Calculated properties

PBE predicts that B₄CN₄ [Fmm2, No. 42] has a mean atomic volume of 11.8 Å³/atom. HSE06 predicts that layered LiCoO2 [R-3m] has a calculated bandgap of 4.24 eV. r2SCAN gives Tl₃CrTe₃ [P6₃/m, No. 176] a magnetic moment per atom of 0.00 μB per atom. r2SCAN+U+rVV10 gives CsBaCrF₅ [I4/mmm, No. 139] a mean atomic volume of 17.9 Å³/atom. PBEsol gives Re₆MnFe [Cmcm, No. 63] an E_form of 0.08 eV atom⁻¹. r2SCAN+U gives Cr₂V₃O₆ [C2/m, No. 12] a mean atomic volume of 10.1 Å³/atom. PBEsol predicts that Hf₂Re₃Ir [P6₃/mmc, No. 194] has a mean atomic volume of 16.7 Å³/atom. r2SCAN predicts that YTh₂B₆ [P6/mmm, No. 191] has a mean atomic volume of 13.1 Å³/atom. r2SCAN gives NbPdP8 [C2] an E_form of -0.24 eV atom⁻¹. r2SCAN+U gives KFeF₄ [P6̄m2, No. 187] a maximum on-site magnetic moment of 3.94 μ_B, a Js of 0.00 T and an E(lowest non-FM order) − E(FM) of -54 meV per magnetic atom. PBE predicts that Ga₂Si₂Te₅ [F4̄3m, No. 216] has a mean atomic volume of 55.2 Å³/atom. r2SCAN predicts that RhSbO₄ [P2/c, No. 13] has a calculated direct gap Eg^dir of 0.76 eV. r2SCAN gives Co₄Si₃P [R3, No. 146] an E_form of -0.38 eV atom⁻¹. PBE gives K₂Pb₂O₃ [I2₁3, No. 199] (no spin) an E_form of -1.25 eV atom⁻¹. r2SCAN gives Li₃BeZn₂As₃ [P3m1, No. 156] a calculated bandgap of 1.36 eV. r2SCAN predicts that Y₃Fe₇Ni₂ [R3̄m, No. 166] has a magnetic moment per atom of 1.33 μB per atom. r2SCAN predicts that YCd₂ [I4/mmm, No. 139] has an E_form of -0.31 eV atom⁻¹. r2SCAN+rVV10 predicts that LiRhRuI₆ [Fdd2, No. 43] has a mean atomic volume of 30.0 Å³/atom. r2SCAN, harmonic gives TlInF4 [Cmcm] a lowest Γ-point optical phonon frequency (r2SCAN, negative if imaginary) of 24 1/cm, a r2SCAN wavenumber of the highest optical mode at Γ excluding the non-analytical term of 549 1/cm, an ω_min at cell-doubling q-points (r2SCAN, negative if imaginary) of 22 1/cm, a largest imaginary phonon frequency (r2SCAN, given as negative, 0 if none) of 0 1/cm, a maximum phonon wavenumber at the r2SCAN level of 577 1/cm and a first moment of the normalized r2SCAN phonon density of states of 204 1/cm. HSE06 gives NbTeICl2 [P2/c] a calculated direct gap Eg^dir of 1.69 eV. r2SCAN predicts that Tl₂GaTa₃O₁₀ [P1, No. 1] has an E_form of -2.50 eV atom⁻¹. r2SCAN+rVV10 predicts that Hg₂SnSe₄ [Pc, No. 7] has an E_form of -0.32 eV atom⁻¹. r2SCAN+U gives SrFe₂O₄ [P2₁/c, No. 14] a shear modulus G of 32 GPa and an elastic modulus of 86 GPa. r2SCAN+rVV10 predicts that CrPSe₃ [P1̄, No. 2] has a mean atomic volume of 22.2 Å³/atom. r2SCAN gives CsCr₅Se₈ [C2/m, No. 12] an E_form of -0.97 eV atom⁻¹. r2SCAN gives La₃Sb₂As [P3̄m1, No. 164] a density of 6.09 g/cc, a decomposition energy ΔEd (compound minus competing phases) of 15 meV per atom, an energy of cohesion of 4.91 eV atom⁻¹ and a density of states at the Fermi level of 0.057 per eV per atom. r2SCAN+rVV10 predicts that Pb₅Bi₂O₈ [P4mm, No. 99] has an E_form of -1.21 eV atom⁻¹. r2SCAN+rVV10 gives Tl₃BSe₃ [P2₁/m, No. 11] a mean atomic volume of 27.1 Å³/atom. Experiment gives it a volume of 27.18 Å³/atom (diffraction). r2SCAN predicts that Ba3CuMnSbO9 [Cmc21] has a maximum on-site magnetic moment of 2.13 μ_B, a Js of 0.00 T and an E(lowest non-FM order) − E(FM) of -29.5 meV per magnetic atom. r2SCAN+U predicts that vonsenite (Fe₃O₂(BO₃)) (remark: the magnetic order is undecided) has a maximum on-site magnetic moment of 3.98 μ_B. Experimentally, Fe3O2(BO3) (low-temperature charge-ordered ludwigite, doubled c, Pnma) has an ordered moment of 3.3 μB (for Fe, 10 K, neutron powder diffraction). PET-OMat, harmonic, on a structure that the potential relaxed and DFT didn't gives MnV2O7 [C2] a frequency of the softest zone-centre optic mode with a machine-learning interatomic potential (negative when imaginary) of 116 1/cm, a highest Γ-point phonon frequency without LO-TO splitting (machine-learning potential) of 878 1/cm, a MLIP-predicted frequency of the softest cell-doubling mode (negative for an unstable mode) of 57 1/cm, a most negative phonon frequency (MLIP, 0 if no imaginary modes) of 0 1/cm, a phonon ω_max (MLIP) of 941 1/cm and a ⟨ωph⟩ (ML potential) of 396 1/cm. r2SCAN+rVV10 gives Rb₂PdS₂ [Immm, No. 71] a magnetic moment per atom of 0.00 μB per atom.